DFT results

Compound & Space group & experimental value & Functional & Remark & Magnetic moment [Bohr magnetons per atom] \\
\hline
rock-salt UO & - & - & r2SCANh & - & 1.10 \\
alpha-Ta & - & - & BEEF-vdW & - & 0.00 \\
Heusler MnCo$_{2}$Ge & - & saturation moment per atom 1.278 μB (saturation magnetisation) & revPBE & - & 1.25 \\
orthorhombic ZnEu$_{2}$BaO$_{5}$ & No. 62 & - & PBE0 & in its own antiferromagnetic order & 0.00 \\
rhombohedral Fe$_{2}$LuO$_{4}$ & No. 166 & saturation moment per atom 0.4143 μB (charge-ordered layered rhombohedral-derived, magnetisation) & r2SCAN0 & in its own antiferromagnetic order & 0.00 \\
trigonal ZnMn$_{2}$As$_{2}$ & No. 164 & - & revPBE+D3 & D3 may have made this false; in its own antiferromagnetic order & 0.00 \\
Heusler SnMnNi$_{2}$ & - & saturation moment per atom 1.05 μB (L2_1 Heusler) & r2SCAN0 & - & 1.25 \\
orthorhombic VOCl & No. 59 & - & PBE & in its own antiferromagnetic order & 0.00 \\
rock-salt UN & - & - & vdW-DF-cx & - & 0.61 \\
body-centered cubic Mo & - & - & BEEF-vdW & - & 0.00 \\
orthorhombic PtCe & No. 63 & - & HSE06 & - & 0.55 \\
hexagonal Mo$_{5}$Ge$_{3}$ & No. 193 & - & vdW-DF2 & - & 0.00 \\